PBE predicts that hcp K [P63/mmc] has a volume of 63.4 Å³/atom. Experimentally, K (Im-3m) has a volume of 75.62 Å³/atom (diffraction). GFN1-xTB (tight binding) predicts that ordered Sn0.6Si0.4 [Cm] (remark: without LO-TO splitting) has a highest zone-center phonon frequency of 485 cm-1. rVV10 predicts that Pb3Ge2 [R-3m] has a computed band gap of 0.00 eV. PBE gives AlBNP [Pmm2] a formation energy of -0.37 eV/atom. PET-OMAD-S (machine-learned potential) predicts that ordered Cd0.125Zn0.875S0.75Te0.25 [P3m1] (+1% biaxial strain in the (11-20) plane) has a volume of 22.2 Å³/atom. PBEsol gives InGaNSb [P3m1] (-1% biaxial strain in the (0001) plane) a lattice constant a of 3.832 Å, a lattice constant c of 6.657 Å, a density of 6.284 g/cm³, a mean distance to the nearest neighbour of 2.176 Å, a shortest distance from N to its first shell of neighbours of 1.930 Å and a longest distance from N to its first shell of neighbours of 1.930 Å. PBEsol+D3 predicts that tetragonal In2S3 (remark: doubtful: it includes the strain energy of another functional's geometry) has a formation energy of -0.73 eV/atom. As measured, In2S3 (I41/amd) has a formation enthalpy of -85 kcal/mol (298 K). PBE+D3(BJ) predicts that ordered GaTe0.25Se0.75 [P3m1] (at 2 GPa) has a lattice constant a of 3.811 Å, a lattice constant c of 31.17 Å, a density of 5.450 g/cm³, a mean distance to the nearest neighbour of 2.470 Å, a shortest distance from Se to its first shell of neighbours of 2.481 Å and a longest distance from Se to its first shell of neighbours of 2.488 Å. r2SCAN predicts that 2H-CuGaO2 [P63/mmc] (+2% biaxial strain in the (0001) plane) has a static dielectric constant of 10.1. PBE+U gives Cs3CuNiO4 [Cmcm] a largest spin moment on one atom of 0.000 μB. PBEsol gives Ca4HfO6 [R-3c] (remark: doubtful) a mean electron effective mass of 1.37 m_e. PBE+D3(BJ) gives CuInI4 [R-3m] (+1.5% biaxial strain in the (0001) plane) a density of states within about 0.4 eV of the Fermi level of 0.798 states/eV per atom, an energy relative to the unstrained cell of 2.320 meV/atom and a mean in-plane stress, positive in tension of 0.699 GPa. r2SCAN predicts that B1 InN has a formation energy of 0.07 eV/atom. As measured, InN (P63mc) has a formation enthalpy of -4.8 kcal/mol (298 K). r²SCAN+rVV10 predicts that TaTi2VO8 [Cm] has a net magnetic moment of 0.17 μB/atom. r2SCAN predicts that Ti3VO8 [C2/m] (remark: doubtful: so small a gap may close between the k-points) has a computed band gap of 0.08 eV. PBE+U gives rutile TiO2 [P42/mnm] a hole mass (harmonic mean over directions) of 2.027 m_e. When TiO2 (anatase, I41/amd) is measured, the hole mass is 0.8 m_e (298 K). PW91 gives Li3Ag [I4/mmm] a formation energy of -0.18 eV/atom. HSE06 gives In2SbAs [P1] (remark: doubtful: it includes the strain energy of another functional's geometry) an energy relative to the Cm order of 1.151 meV/atom. PBE predicts that Pb2TiRuO6 [Pmm2] (+1.6% biaxial strain in the (001) plane, other dimensions held) (remark: doubtful: the k-mesh, or the interpolation on it, may be too coarse) has a density of states within about 0.2 eV of the Fermi level of 0.359 states/eV per atom and a spin polarisation near the Fermi level of 20.91 %. PBE gives IrCo [R-3m] a volume of 12.9 Å³/atom. GW (G₀W₀@PBE) predicts that cubic SrTiO3 [Pm-3m] (+1.5% biaxial strain in the (111) plane) has a computed smallest direct gap of 3.461 eV. Experimentally, unstrained SrTiO3 (cubic perovskite, Pm-3m) has a smallest direct gap of 3.75 eV. PBEsol gives Pt3NiGe2Si2 [Pm] a volume of 14.8 Å³/atom. PBE predicts that Sr2InTaO6 [C2/m] (+2% biaxial strain in the (100) plane) has a computed smallest direct gap of 3.627 eV. Experiment gives unstrained Sr2InTaO6 (P21/c) a band gap of 3.84 eV (powder, diffuse reflectance). r2SCAN predicts that Zn2SbBr [R-3m] has a volume of 23.6 Å³/atom. PBE+D3(BJ) gives ReSSe [P-1] (-1% biaxial strain in the (001) plane) a longest distance from Se to its first shell of neighbours of 2.607 Å and a strain normal to the (001) plane of 1.084 %. MACE-MPA-0 (machine-learned potential) gives Ba3HfZr2O9 [P4/mmm] (remark: without LO-TO splitting) a highest zone-center phonon frequency of 735 cm-1. rev-vdW-DF2 predicts that NbWS4 [Cm] (-4.5% uniaxial strain along [010], other dimensions held) has a density of states within about 0.2 eV of the Fermi level of 0.524 states/eV per atom, an energy relative to the unstrained cell of 28.04 meV/atom and a uniaxial stress, positive in tension of -11.09 GPa. LDA gives ordered Ga0.5Al0.5P [P3m1] (-1.5% uniaxial strain along [0001]) a static dielectric constant of 11.4. SevenNet-l3i5 (machine-learned potential) predicts that Y2Sc2AlN5 [R3m] has a bulk modulus of 181 GPa. PBEsol predicts that BaCaTi2O6 [Amm2] has a lowest optical phonon at the zone centre (negative if imaginary) of -36.79 cm⁻¹, a mean electronic relative permittivity of 5.949 and a long-wavelength refractive index (mean over directions) of 2.439. PBE gives monoclinic NaOH [P21/m] (remark: without LO-TO splitting) a highest zone-center phonon frequency of 3714 cm-1. PBEsol predicts that WGeSi [I4mm] (at 3 GPa) has a lowest optical phonon at the zone centre (negative if imaginary) of 191.6 cm⁻¹.